crystal; symmetry; theory; volume [Å³ per atom]; experiment
LaYRu4P4; C2/m; PBE; 16.4; -
B2 RuAl; Pm-3m; r2SCAN; 13.3; volume = 13.39 Å³/atom (diffraction)